Calculations on BaAu (P63/mmc) with WC yield a computed band gap of 0.0 eV.
With mBEEF, we obtain for Ti3Pt (Pm-3n) (at 3 GPa) a density of states within about 0.2 eV of the Fermi level of 1.157 states/eV per atom.
With HISS+SOC, we obtain for Ag2CuSn (P4/mmm) a volume of 18 Å³/atom.
With r2SCAN meta-GGA, we obtain for BaSrZnMoO6 (F-43m) a static dielectric constant of 46.
Calculations on PbGe5SiC (Pmm2) with r2SCAN meta-GGA yield a formation energy of 0.4 eV/atom.
Calculations on KInC2O6 (R-3) with r2SCAN meta-GGA yield a lowest optical phonon at the zone centre (negative if imaginary) of 106.4 cm⁻¹, a mean electronic relative permittivity of 2.611, a long-wavelength refractive index (mean over directions) of 1.616 and a birefringence (extraordinary less ordinary index) of -0.221.
Calculations on Ag2ZnSiS4 (I-42m) with PET-OMAD-S (machine-learned potential) yield a volume of 20 Å³/atom.
With r2SCAN+D3(BJ), we obtain for ordered Rb0.5Li0.5I (Cmcm) a volume of 39 Å³/atom.
With r2SCAN+rVV10, we obtain for Ni2Ag3 (R-3m) a density of states within about 0.2 eV of the Fermi level of 0.769 states/eV per atom and a spin polarisation near the Fermi level of -59.07 %.
With AM05, we obtain for Mo2VN3 (Amm2) a density of states within about 0.2 eV of the Fermi level of 0.491 states/eV per atom.
With SCAN, we obtain for NbRh (P4/mmm) (+1.6% biaxial strain in the (100) plane) a density of states within about 0.2 eV of the Fermi level of 0.797 states/eV per atom, a mean Fermi velocity of 6.291 10⁵ m/s, an energy relative to the unstrained cell of 11.36 meV/atom and a mean in-plane stress, positive in tension of 7.847 GPa.
Calculations on CuGaSeS (Cc) with HSEsol yield a bulk modulus of 80 GPa.
Calculations on MgZrPdAg (F-43m) with r2SCAN meta-GGA yield a volume of 18 Å³/atom.
Calculations on MoRu3Al2 (P4/mmm) with PET-OMAD-S (machine-learned potential) yield a volume of 14 Å³/atom.
With HSE06 hybrid DFT, we obtain for Pt2Al3 (I4/mmm) a volume of 15 Å³/atom.
Calculations on PdAuAgCu (I-4m2) with DFT (PBEsol) yield a density of states within about 0.2 eV of the Fermi level of 0.295 states/eV per atom, a mean Fermi velocity of 9.195 10⁵ m/s, a shear modulus (Hill average) of 41.74 GPa, a Young's modulus (Hill average) of 115.5 GPa, an elastic constant C11 of 192.2 GPa and an elastic constant C12 of 153.0 GPa.
Calculations on La2PdGa (P4/mmm) with r2SCAN meta-GGA yield a volume of 26 Å³/atom.
With DFT (PBEsol), we obtain for Sr2TeCl2 (P-3m1) a shear modulus (Hill average) of 17.19 GPa, a Young's modulus (Hill average) of 44.59 GPa, an elastic constant C11 of 55.68 GPa, an elastic constant C12 of 26.83 GPa and an elastic constant C13 of 28.69 GPa.
With GFN1-xTB (tight binding), we obtain for Ti6SeO5 (P-62m) (+2% biaxial strain in the (10-10) plane, other dimensions held) (remark: doubtful: so small a gap may close between the k-points) a computed band gap of 0.0 eV.
Calculations on NaRuO3 (R-3c) with DFT (PBEsol) yield a lattice constant a of 5.333 Å, a lattice constant c of 12.98 Å, a density of 5.361 g/cm³ and a mean distance to the nearest neighbour of 1.992 Å.
With r2SCAN meta-GGA, we obtain for MgSnBr6 (R-3) (+1.5% biaxial strain in the (0001) plane) a static dielectric constant of 12.
With HSE06@PBE, we obtain for AuCl (gold monochloride) (I41/amd) (+1.5% biaxial strain in the (001) plane) a computed smallest direct gap of 2.511 eV.
Calculations on Sc3GaAl2N6 (P-3m1) with DFT (PBEsol) yield a computed band gap of 0.9 eV.
Calculations on HfZr2O6 (Cm) with DFT (PBEsol) yield a mean electron effective mass of 1.13 m_e.
With HSE06 hybrid DFT, we obtain for Rh3Mg2In (P4/mmm) a computed band gap of 0.0 eV.
With DFT (PBEsol), we obtain for HfTa2VC2 (Pm) a formation energy of -0.6 eV/atom.
Calculations on ordered Mg0.5Zn0.5Te (I-42d) with DFT-LDA yield a volume of 30 Å³/atom.
Calculations on CsBr (cesium bromide) (P63/mmc) with r2SCAN meta-GGA (remark: without LO-TO splitting) yield a highest zone-center phonon frequency of 86 cm-1. Experiment gives CsBr (Pm-3m) a highest zone-centre phonon of 76.39 cm⁻¹ (measured phonon dispersion).
With DFT (PBEsol), we obtain for LaHf2Zn3In6 (C2/m) a density of states within about 0.4 eV of the Fermi level of 0.360 states/eV per atom.
Calculations on LiICl2 (P63/mmc) with PET-OMAD-S+D3(BJ) (machine-learned potential) (remark: doubtful: the cell is unstable against strain in DFT) yield an elastic constant C44 of 1.49 GPa and a Poisson's ratio (Hill average) of 0.380.
Calculations on CN2OS2 (P212121) with PBEsol+D3 (remark: doubtful: it relaxed to a cell whose proportions differ from the given one's by over 8%) yield a volume of 15 Å³/atom.
Calculations on GaAl3P3Sb (Pmm2) with GFN1-xTB (tight binding) yield a volume of 23 Å³/atom.